DFT results

r2SCAN+D3(BJ) predicts that monoclinic Sn2Hf2S3Te3Se2 [Pm, #6] has a mean interatomic distance between selenium and its 3 nearest neighbouring atoms of 2.697 Å and a mean interatomic distance between tellurium and its 3 nearest neighbouring atoms of 2.909 Å.
LAK gives a neutral N monovacancy (V_N) in hexagonal molybdenum mononitride [P63/mmc, #194] (32-atom simulation cell) a mean density of states in a window of roughly ±0.4 eV centred on EF of 0.412 states/eV per atom.
GGA-PBEsol gives the neutral Ta self-interstitial (Ta_i) in trigonal NbTaSi2C4 [P3m1, #156] (32-atom simulation cell) a mean density of states in a window of roughly ±0.4 eV centred on EF of 0.298 states/eV per atom.
GGA-PBEsol predicts that tetragonal ZrHfSi2O8 [I-4m2, #119] has a calculated density of 5.811 g cm⁻³, a mean nearest-neighbor separation of 1.713 Å, a cell parameter a of 6.590 Å, a c-axis length of 5.973 Å, a mean interatomic distance between zirconium and its 8 nearest neighbouring atoms of 2.194 Å and a mean interatomic distance between hafnium and its 8 nearest neighbouring atoms of 2.179 Å.
MACE-MPA-0 (machine-learned potential) predicts that Na2AgAl3O6 [C2/m] has a GH of 66.85 GPa, a modulus of elasticity (Hill average) of 173.0 GPa and a frequency of the highest optical mode at Γ in the computed cell of 590.9 cm-1.
HSEsol gives the (001) surface of Cs2O [Pnnm] (6.3 Å film) an ionisation energy of 2.2 eV.
Experiment gives bulk CsI3 (Pnma) a band gap of 1.79 eV (single crystal). SCAN gives the (010) surface plane of orthorhombic cesium triiodide [Pnma, #62] (10.2 Å thin film) a computed minimum direct band gap of 2.102 eV.
As measured, GaTe (C2/m) has a band gap of 1.67 eV (nanostructure, 4 layers, room-temperature photoluminescence peak). HSE06@PBE predicts that an isolated sheet of rhombohedral gallium telluride [R3m, #160] (4L) has a computed VBM–CBM gap of 0.9 eV.
LDA predicts that the (001) surface of BaGeO3 [P212121] (19.3 Å film) has a conduction band minimum below the vacuum level of 2.2 eV.
r²SCAN predicts that substitutional Ga on the Al site (Ga_Al) (next to 7 Al and 5 Ni) in monoclinic Al5Ni3 [C2/m, #12] (1/20 substitution) has a mean density of states in a window of roughly ±0.4 eV centred on EF of 0.375 states/eV per atom.
r²SCAN predicts that rhombohedral Nb2TaN3 [R32, #155] has a V/N of 11 Å^3/atom.
GGA-PBEsol gives rhombohedral Zr2Hf3N5 [R-3m, #166] a mean density of states in a window of roughly ±0.4 eV centred on EF of 0.315 states/eV per atom.
r²SCAN predicts that tetragonal Zn6VHf [P4/mmm, #123] has a V/N of 15 Å^3/atom.
GFN1-xTB (tight binding) gives substitutional Cl on the S site (Cl_S) (next to 1 Nb, 1 Ta and 1 W) in a sheet of W2NbTaS8 (1/24 substitution) a mean density of states in a window of roughly ±0.4 eV centred on EF of 0.415 states/eV per atom.
SCAN predicts that the (110) surface of Al2Ru [Fm-3m] (10.2 Å film) has an E_vac − EF of 4.5 eV.
revPBE gives substitutional Sn on the In site (Sn_In) (site 3 of 3) in rhombohedral GaIn3O6 [R3, #146] (1/12 substitution) (remark: doubtful: it includes the strain energy of another functional's geometry) a ΔE_sub of 0.5 eV.